Simulation summary

Crystal & Space group & System & Method & Remark & Result & experimental value \\
\hline
AlB3N4 & Pmm2, No. 25 & pressurized to 1 GPa & PBE+D3(BJ) & - & longest B–neighbour distance in the first coordination sphere 1.577 Å; volume change -3.103 % & - \\
ZrPb2GeO6 & Amm2, No. 38 & - & GGA-PBEsol & - & directionally averaged hole effective mass (harmonic mean) 0.525 m0; isotropic shear modulus μ (Hill approximation) 41.47 GPa; Hill-averaged Young's modulus 109.8 GPa; polycrystalline Poisson's ratio ν (Hill average) 0.323; polycrystalline P-wave velocity 4.373 km/s & - \\
hafnium tungsten carbide HfWC2 & P4/mmm, No. 123 & - & PBE+SOC & - & electronic DOS in a window of about ±0.2 eV centered on the Fermi energy 0.358 states/eV per atom; average vF 7.488 10⁵ m/s & - \\
Sr2ZrRuO6 & P4/mmm & - & GGA-PBEsol & not the ground state; doubtful & mean atomic volume 13 Å³/atom & - \\
Cd2AsI & R-3m, No. 166 & - & GGA-PBE & - & unit-cell parameter a 4.233 Å; cell length c 21.53 Å; ρ 6.361 g/cm³; avg. NN distance rNN 2.926 Å & - \\
TaIr3 intermetallic & Pm-3m, No. 221 & cell parameters taken from HfIr3 & GGA-PBE & - & electronic DOS in a window of about ±0.2 eV centered on the Fermi energy 0.388 states/eV per atom; average vF 5.742 10⁵ m/s & - \\
Sb4S3Se3 & P21/m, No. 11 & -0.5% biaxial strain parallel to (001) & r2SCAN+D3(BJ) & - & directionally averaged hole effective mass (harmonic mean) 0.769 m0; energy difference ΔE with respect to the unstrained lattice 0.366 meV per atom; average in-plane stress (σxx + σyy)/2 (tensile > 0) -0.407 GPa & - \\
nickel oxide (NiO) & - & 2D sheet & GGA-PBEsol & - & work function 5.0 eV & - \\
SnGeSeTe & Pmn21, No. 31 & +2% [001] uniaxial strain & GW (G₀W₀@PBE) & - & calculated minimum direct band gap 0.867 eV & - \\
SnZr5N8 & F-43m & - & GGA-PBE & - & average electron effective mass 0.50 m0 & - \\
hexagonal La2O3 & P-3m1 & +0.75% uniaxial strain along [1-100] & MACE-MPA-0 (machine-learned potential) & - & energy difference ΔE with respect to the unstrained lattice 0.158 meV per atom; applied uniaxial stress (σ > 0 for tension) 0.407 GPa & - \\
scandium indium oxide ScInO3 & R32, No. 155 & +1% biaxial strain parallel to (0001) & GGA-PBE & - & directionally averaged hole effective mass (harmonic mean) 1.614 m0; energy difference ΔE with respect to the unstrained lattice 2.567 meV per atom; average in-plane stress (σxx + σyy)/2 (tensile > 0) 3.120 GPa & - \\
Na2TaNbO6 & Pmm2 & at 9 GPa & LAK & - & calculated band gap 2.7 eV & - \\
lutetium yttrium nickel silicide LuYNi4Si4 & C2/m, No. 12 & +1.5% biaxial strain parallel to (001) & r²SCAN & - & electronic DOS in a window of about ±0.2 eV centered on the Fermi energy 0.592 states/eV per atom & - \\
1T-titanium diselenide & - & +1% biaxial strain parallel to (0001) & r2SCAN+D3(BJ) & - & electronic DOS in a window of about ±0.2 eV centered on the Fermi energy 0.217 states/eV per atom; average vF 2.913 10⁵ m/s; energy difference ΔE with respect to the unstrained lattice 1.865 meV per atom; average in-plane stress (σxx + σyy)/2 (tensile > 0) 1.346 GPa & - \\
rock-salt InN & Fm-3m & - & r²SCAN & - & unit-cell parameter a 4.662 Å; ρ 8.443 g/cm³; avg. NN distance rNN 2.331 Å; minimum distance from N to its nearest neighbors 2.331 Å; longest N–neighbour distance in the first coordination sphere 2.331 Å & InN (P63mc): density 6.88 g/cm³ \\
mercury zinc selenide HgZnSe2 & P3m1, No. 156 & -1% biaxial strain parallel to (0001) & GGA-PBE & - & mean atomic volume 27 Å³/atom & - \\
indium monoselenide (InSe) & - & 2D sheet & MS2 & - & average electron effective mass 0.20 m0 & - \\
gallium aluminum nitride GaAlN2 & P3m1, No. 156 & - & r2SCAN+SOC & - & formation enthalpy -1.1 eV atom⁻¹ & - \\
HfTaNbZrO8 & Cmm2 & +3% uniaxial strain along [100] & r²SCAN & - & longest Ta–neighbour distance in the first coordination sphere 2.026 Å; mean lateral strain ε_lat -0.441 % & - \\
InGa4Sb5 & R3m & -1% biaxial strain in the (0001) plane & GGA-PBEsol & - & energy difference ΔE with respect to the unstrained lattice 2.104 meV per atom; average in-plane stress (σxx + σyy)/2 (tensile > 0) -1.097 GPa & - \\
barium lead zirconium oxide BaPbZr2O6 & Pmm2, No. 25 & +3% biaxial strain parallel to (100) & GGA-PBEsol & doubtful & directionally averaged hole effective mass (harmonic mean) 1.459 m0 & - \\
hafnium vanadium tantalum silicide Hf4VTa5Si6 & P3, No. 143 & - & DFT-LDA & doubtful: it includes the strain energy of another functional's geometry & formation enthalpy -0.6 eV atom⁻¹ & - \\
OsSb2 & Pnnm & +1% uniaxial strain along [100] & GGA-PBEsol & - & energy difference ΔE with respect to the unstrained lattice 1.399 meV per atom; applied uniaxial stress (σ > 0 for tension) 2.113 GPa & - \\
cobalt(II) selenide (CoSe) & P63/mmc, No. 194 & - & GGA-PBEsol & - & electronic DOS in a window of about ±0.2 eV centered on the Fermi energy 0.902 states/eV per atom; average vF 3.191 10⁵ m/s & - \\
indium gallium nitride InGaN2 & P3m1, No. 156 & - & PET-OMat-S+D3(BJ) (machine-learned potential) & - & mean atomic volume 14 Å³/atom & - \\
2H-SiGe & - & - & HSE & - & calculated band gap 1.0 eV & Si0.5Ge0.5 (alloy, amorphous): optical gap 1.45 eV (film, hydrogenated a-Si,Ge:H, about 50 at.% Ge, glow discharge, Tauc plot) \\
WNb2CN2 & P3m1, No. 156 & -0.8% [0001] uniaxial strain & GGA-PBE & - & mean lateral strain ε_lat 0.145 % & - \\
calcium cadmium chloride CaCdCl4 & - & 2D sheet, uniaxially strained in-plane by +3%, normal to a shortest lattice vector & RPBE & - & E_vac − E_VBM 8.0 eV & - \\
Ta2AsP & Imm2 & +1.5% uniaxial strain along [100] & GGA-PBE & - & unit-cell parameter a 3.431 Å; b lattice parameter 3.401 Å; cell length c 11.56 Å; ρ 11.52 g/cm³; avg. NN distance rNN 2.570 Å; minimum distance from As to its nearest neighbors 2.620 Å & - \\
FeB2 & P6/mmm & -1.2% uniaxial strain along [0001] & CHGNet 0.3.0 (machine-learned potential) & - & mean atomic volume 7 Å³/atom & unstrained FeB2 (P6/mmm): volume 8.12 Å³/atom (diffraction) \\
potassium lithium manganese oxide KLiMn3O6 & C2, No. 5 & - & r²SCAN & doubtful: the run may have ended in a false, metastable or unconverged electronic or spin state & average electron effective mass 3.09 m0 & - \\